Computed values

At the LDA level, trigonal NbTa2C3 [P-3m1] (at 6 GPa) shows a calculated E_gap of 0.00 eV. According to PET-OMat-S (machine-learned potential), trigonal FeCu2SSe2 [P3m1] (+2% uniaxial strain along [11-20], other dimensions held) has a strain energy of 1.452 meV/atom and a uniaxial stress (tension positive) of 1.842 GPa. At the GGA-PBE level, trigonal AlSrLiF6 [P312] shows a mean atomic volume of 13.3 Å³/atom. At the rigid-ion Morse (force field) level, monoclinic SnO2 [C2/c] shows a mean atomic volume of 16.8 Å³/atom. When SnO2 (P42/mnm) is measured, the volume is 11.92 Å³/atom (diffraction). At the LDA level, rhombohedral BiSbSTe2 [R3m] (-1% biaxial strain in the (0001) plane) shows a calculated E_gap of 0.55 eV. According to GGA-PBE, monoclinic Mo2WTaSe8 [Cm] (remark: doubtful) has a mean density of states in a window of roughly ±0.4 eV centred on E_F of 0.268 states/eV per atom. At the PET-OMAD-S (machine-learned potential) level, Pt2SnSi [Pmn21] (-2% biaxial strain in the (001) plane) shows a mean atomic volume of 16.6 Å³/atom. According to GW (G0W0@PBE), Ca3AsSb [Pmm2] (-1% biaxial strain in the (001) plane) has a calculated minimum direct band gap of 1.562 eV. According to GGA-PBE, monoclinic VNb3Ti2N6 [Cm] has a mean density of states in a window of roughly ±0.4 eV centred on E_F of 0.469 states/eV per atom, a near-E_F spin polarization of 0.98 % and a maximum local spin moment of 0.299 Bohr magnetons. At the HSE level, CdS [P63mc] (on the lattice of CdSe) shows a calculated minimum direct band gap of 1.497 eV. As measured, unstrained CdS (P63mc) has a band gap of 2.45 eV (298 K). According to GGA-PBE, tetragonal ZnMg2N2 [I4/mmm] (remark: doubtful: it includes the strain energy of another functional's geometry) has an E_form of -0.46 eV per atom. According to HSE, trigonal InSc2La3N6 [P3m1] has a calculated E_gap of 1.42 eV. At the r2SCAN+rVV10 level, rock-salt NaF shows a calculated E_gap of 7.41 eV. In the lab, it shows a band gap of 12.0 eV (298 K, approximate value). At the GLLB-SC level, trigonal MgCdTe2 [P3m1] (+1.6% biaxial strain in the (0001) plane, other dimensions held) shows a m_h* (harmonic average over directions) of 0.337 m_0. According to rVV10, tetragonal HfGeSi2O8 [I-4m2] has a calculated E_gap of 1.19 eV. At the GGA-PBEsol level, NiAg3 [Pm-3m] shows a mean atomic volume of 15.1 Å³/atom. At the SevenNet-0 (machine-learned potential) level, Ca4As2S [P3m1] shows an E_form of -1.11 eV per atom. According to HSE, 1T-HfSe2 (+3% biaxial strain in the (0001) plane) has a calculated minimum direct band gap of 1.915 eV. When unstrained HfSe2 (1T, P-3m1) is measured, the smallest direct gap is 2.02 eV (reflectivity). At the optB86b-vdW level, tetragonal SnHfO4 [I4_1/a] shows an average electron effective mass of 0.39 m_0. According to GGA-PBE, tetragonal NbLuO4 [P-4m2] has a mean atomic volume of 11.5 Å³/atom. According to PBE+D3(BJ), tetragonal SnGeO4 [P-42_1m] has a calculated E_gap of 1.02 eV. At the PBE+D3(BJ) level, SnF4 [I4/mmm] (remark: without LO-TO splitting) shows an ω_max(Γ) of 650 cm⁻¹. According to GGA-PBEsol, trigonal MoTaN2 [P-3m1] has a lattice constant a of 2.867 Å, a lattice constant c of 5.740 Å, a theoretical density of 12.39 g/cm^3 and a nearest-neighbor distance averaged over all atoms of 2.186 Å. At the GGA-PBE level, face-centered cubic Sc shows a polycrystalline shear wave velocity of 2.679 km/s and a Θ_D (elastic) of 306.6 K. Experiment gives Sc (P63/mmc) a transverse speed of sound of 3.07 km/s and a Debye temperature of 360 K (compiled low-temperature limit). At the GGA-PBEsol level, trigonal WNb6C2N5 [P3m1] (+1.5% biaxial strain in the (0001) plane, other dimensions held) shows a nearest-neighbor distance averaged over all atoms of 2.215 Å, a min. Nb–1NN distance of 2.208 Å and a maximum distance from Nb to its first-shell neighbors of 2.321 Å. According to GGA-PBEsol, tetragonal PbSnBa2O6 [P4/mmm] has a mean atomic volume of 14.9 Å³/atom. At the r²SCAN level, hexagonal VTa4N5 [P-6m2] (+1.6% biaxial strain in the (0001) plane) shows a lattice constant a of 2.958 Å, a lattice constant c of 14.12 Å, a theoretical density of 13.11 g/cm^3, a nearest-neighbor distance averaged over all atoms of 2.207 Å, a min. Ta–1NN distance of 2.220 Å and a maximum distance from Ta to its first-shell neighbors of 2.240 Å. At the GGA-PBEsol level, monoclinic ZnFePBr [Pm] (remark: doubtful: it includes the strain energy of another functional's geometry) shows an E_form of -0.12 eV per atom. According to MACE-MPA-0 (machine-learned potential), WC-type NbN [P-6m2] (-2.4% biaxial strain in the (0001) plane) (remark: without LO-TO splitting) has an ω_max(Γ) of 588 cm⁻¹. At the GGA-PBEsol level, Al2O3 [Pnnm] (at 8 GPa) (remark: doubtful) shows a m_h* (harmonic average over directions) of 2.308 m_0. According to PET-MAD-S 1.6 (machine-learned potential), monoclinic Ti4CN3 [C2/m] has a shear modulus (VRH average) of 164.1 GPa and a Hill-averaged Young's modulus of 405.3 GPa. According to rev-vdW-DF2, trigonal Ga2Cd2O5 [P-3m1] has a mean atomic volume of 11.9 Å³/atom.